Simulation summary

When tetragonal Ti₄Si₃GeS₄ (#121) is calculated with LDA, the volume is 14 Å3/atom.
When CaMn2NAs (Cmcm) is calculated with r2SCAN, the volume is 16 Å3/atom.
When CsMgAuS2 (Cmme) is calculated with PBEsol, the volume is 26 Å3/atom.
When alpha-BeO (under biaxial strain of -2% in the (10-10) plane) is calculated with Tersoff (force field), the volume is 7 Å3/atom. Measurements on unstrained BeO (P63mc) find a volume of 6.90 Å³/atom (diffraction).
We ran HISS+SOC on monoclinic La₆AsP₃Se₂ (#5) and found that its volume is 28 Å3/atom.
When orthorhombic Ga₃AlPAs₃ (#25) is calculated with MACE-MPA-0 (machine-learned potential), the volume is 23 Å3/atom.
When PbRu2O6 (P-31m) is calculated with SevenNet-l3i5 (machine-learned potential), the volume is 14 Å3/atom.
We ran vdW-DF2 on rhombohedral In₃Al₂AsSb₄ (#160) and found that its volume is 35 Å3/atom.
We ran HISS on monoclinic Na₂MgSnTe₄ (#10) and found that its volume is 30 Å3/atom.
When rhombohedral BiGaSb₂S₆ (#160) is calculated with r2SCAN+D3(BJ)-ATM, the volume is 23 Å3/atom.
When beta-MoSi2 (P6222) (-2.4% biaxial strain in the (10-10) plane) is calculated with PET-OMat-S+D3(BJ) (machine-learned potential), the volume is 13 Å3/atom. Experimentally, unstrained MoSi2 (I4/mmm) has a volume of 13.42 Å³/atom (diffraction).
When tetragonal HfTiNbCu (#99) is calculated with mBEEF, the volume is 17 Å3/atom.
We ran vdW-DF2 on rhombohedral SrZnO₂ (#166) and found that its volume is 14 Å3/atom. Experimentally, SrZnO2 (Pnma) has a volume of 13.90 Å³/atom (diffraction).
When orthorhombic La₂Si₃ (#44) is calculated with rSCAN, the volume is 25 Å3/atom.
When InGaAlSbP4 (Pm) is calculated with optPBE-vdW, the volume is 24 Å3/atom.
We ran PBEsol on tetragonal LaCd₂HgSi (#107) and found that its volume is 23 Å3/atom.